Simulation summary

[r²SCAN] K₂PO₃F (Pnma, no. 62): modulus of rigidity (G) = 15.0 GPa, elastic modulus = 38.9 GPa, Poisson's ratio = 0.30, mass per unit volume = 2.59 g/cm^3, bulk modulus under hydrostatic loading = 32.3 GPa, universal anisotropy factor A_U = 0.55
[r²SCAN] NiCo₄VS₈ (R3m, no. 160): modulus of rigidity (G) = 65.2 GPa, elastic modulus = 166 GPa, Poisson's ratio = 0.28, mass per unit volume = 4.75 g/cm^3, bulk modulus under hydrostatic loading = 123 GPa, universal anisotropy factor A_U = 0.03
[r²SCAN] Zr6NbBi2 (P-62m): modulus of rigidity (G) = 28.1 GPa, elastic modulus = 77.0 GPa, Poisson's ratio = 0.37, mass per unit volume = 8.41 g/cm^3, bulk modulus under hydrostatic loading = 100 GPa, universal anisotropy factor A_U = 5.0
[r²SCAN] β-UO₂(SO₄) (P2₁/c, no. 14): modulus of rigidity (G) = 18.4 GPa, elastic modulus = 44.9 GPa, Poisson's ratio = 0.22, mass per unit volume = 4.89 g/cm^3, bulk modulus under hydrostatic loading = 19.3 GPa, universal anisotropy factor A_U = 4.1; vs expt.: UO2(SO4) (phase not stated): density = 5.24 g/cm³
[r²SCAN+U] hausmannite (Mn₃O₄): modulus of rigidity (G) = 49.5 GPa, elastic modulus = 133 GPa, Poisson's ratio = 0.34, mass per unit volume = 4.80 g/cm^3, bulk modulus under hydrostatic loading = 140 GPa, universal anisotropy factor A_U = 1.1; vs expt.: density = 4.873 g/cm³ (hausmannite, 298 K, X-ray cell volume), bulk modulus = 134 GPa (tetragonal spinel, powder, high-pressure XRD)
[r²SCAN] Cu₂HgIn₂S₅ (Cm, no. 8): modulus of rigidity (G) = 23.7 GPa, elastic modulus = 63.9 GPa, Poisson's ratio = 0.35, mass per unit volume = 5.39 g/cm^3, bulk modulus under hydrostatic loading = 69.1 GPa, universal anisotropy factor A_U = 1.1
[r²SCAN+U] FePtGaO₆ (P3̄1c, no. 163): modulus of rigidity (G) = 82.9 GPa, elastic modulus = 216 GPa, Poisson's ratio = 0.30, mass per unit volume = 7.39 g/cm^3, bulk modulus under hydrostatic loading = 178 GPa, universal anisotropy factor A_U = 0.33
[r²SCAN] La₂RhAu (Amm2, no. 38): modulus of rigidity (G) = 20.9 GPa, elastic modulus = 57.1 GPa, Poisson's ratio = 0.37, mass per unit volume = 9.32 g/cm^3, bulk modulus under hydrostatic loading = 71.6 GPa, universal anisotropy factor A_U = 0.52
[r²SCAN+rVV10] La₃AgGeTe₇ (P6₃, no. 173): modulus of rigidity (G) = 24.0 GPa, elastic modulus = 61.3 GPa, Poisson's ratio = 0.28, mass per unit volume = 6.50 g/cm^3, bulk modulus under hydrostatic loading = 46.1 GPa, universal anisotropy factor A_U = 0.02
[r²SCAN] CaNi₅Ge₂ (Immm, no. 71): modulus of rigidity (G) = 62.1 GPa, elastic modulus = 161 GPa, Poisson's ratio = 0.30, mass per unit volume = 7.16 g/cm^3, bulk modulus under hydrostatic loading = 132 GPa, universal anisotropy factor A_U = 0.57
[r²SCAN] YMg₂Au₂Ga₂ (R3̄m, no. 166): modulus of rigidity (G) = 35.7 GPa, elastic modulus = 93.1 GPa, Poisson's ratio = 0.31, mass per unit volume = 7.99 g/cm^3, bulk modulus under hydrostatic loading = 72.6 GPa, universal anisotropy factor A_U = 1.1
[r²SCAN] Ti4Nb4Sn3 (I4/mmm): modulus of rigidity (G) = 57.4 GPa, elastic modulus = 151 GPa, Poisson's ratio = 0.32, mass per unit volume = 7.53 g/cm^3, bulk modulus under hydrostatic loading = 140 GPa, universal anisotropy factor A_U = 0.50
[r²SCAN] TiCuAg (P4/nmm, no. 129): modulus of rigidity (G) = 45.3 GPa, elastic modulus = 121 GPa, Poisson's ratio = 0.34, mass per unit volume = 7.94 g/cm^3, bulk modulus under hydrostatic loading = 124 GPa, universal anisotropy factor A_U = 1.4
[r²SCAN+U] Li2VF6 (P42/mnm): modulus of rigidity (G) = 33.9 GPa, elastic modulus = 84.9 GPa, Poisson's ratio = 0.25, mass per unit volume = 3.19 g/cm^3, bulk modulus under hydrostatic loading = 57.3 GPa, universal anisotropy factor A_U = 0.27
[r²SCAN] TiTaB₃ (Cmcm, no. 63): modulus of rigidity (G) = 245 GPa, elastic modulus = 568 GPa, Poisson's ratio = 0.16, mass per unit volume = 9.02 g/cm^3, bulk modulus under hydrostatic loading = 278 GPa, universal anisotropy factor A_U = 0.09
[r²SCAN+rVV10] Na₂YbCdSb₂ (Pmc2₁, no. 26): modulus of rigidity (G) = 19.2 GPa, elastic modulus = 48.8 GPa, Poisson's ratio = 0.27, mass per unit volume = 5.89 g/cm^3, bulk modulus under hydrostatic loading = 35.6 GPa, universal anisotropy factor A_U = 0.39
[r²SCAN] Sc₄AgAu₂Zn (R3̄m, no. 166): modulus of rigidity (G) = 42.0 GPa, elastic modulus = 111 GPa, Poisson's ratio = 0.32, mass per unit volume = 8.06 g/cm^3, bulk modulus under hydrostatic loading = 102 GPa, universal anisotropy factor A_U = 0.82
[r²SCAN] MnIn₄SnS₈ (R3m, no. 160): modulus of rigidity (G) = 23.4 GPa, elastic modulus = 62.2 GPa, Poisson's ratio = 0.33, mass per unit volume = 4.58 g/cm^3, bulk modulus under hydrostatic loading = 60.0 GPa, universal anisotropy factor A_U = 0.53
[r²SCAN] ScNi₂B₄ (Immm, no. 71): modulus of rigidity (G) = 148 GPa, elastic modulus = 364 GPa, Poisson's ratio = 0.23, mass per unit volume = 5.56 g/cm^3, bulk modulus under hydrostatic loading = 219 GPa, universal anisotropy factor A_U = 0.19
[r²SCAN] Sr₂Pd₂In (C2/c, no. 15): modulus of rigidity (G) = 23.6 GPa, elastic modulus = 61.8 GPa, Poisson's ratio = 0.31, mass per unit volume = 6.50 g/cm^3, bulk modulus under hydrostatic loading = 54.5 GPa, universal anisotropy factor A_U = 0.24
[r²SCAN] BaPd₄Ga₄ (I4/m, no. 87): modulus of rigidity (G) = 24.0 GPa, elastic modulus = 66.5 GPa, Poisson's ratio = 0.38, mass per unit volume = 7.94 g/cm^3, bulk modulus under hydrostatic loading = 94.9 GPa, universal anisotropy factor A_U = 1.2
[r²SCAN] YNi₂Al₅ (Immm, no. 71): modulus of rigidity (G) = 68.0 GPa, elastic modulus = 169 GPa, Poisson's ratio = 0.24, mass per unit volume = 4.39 g/cm^3, bulk modulus under hydrostatic loading = 109 GPa, universal anisotropy factor A_U = 0.17
[r²SCAN+rVV10] CaPb₂O₂Cl₂ (C2/m, no. 12): modulus of rigidity (G) = 16.0 GPa, elastic modulus = 41.0 GPa, Poisson's ratio = 0.28, mass per unit volume = 5.94 g/cm^3, bulk modulus under hydrostatic loading = 27.8 GPa, universal anisotropy factor A_U = 1.6
[r²SCAN] Sr2Ni5Ge4 (C2/m): modulus of rigidity (G) = 36.7 GPa, elastic modulus = 93.3 GPa, Poisson's ratio = 0.27, mass per unit volume = 6.51 g/cm^3, bulk modulus under hydrostatic loading = 66.6 GPa, universal anisotropy factor A_U = 1.9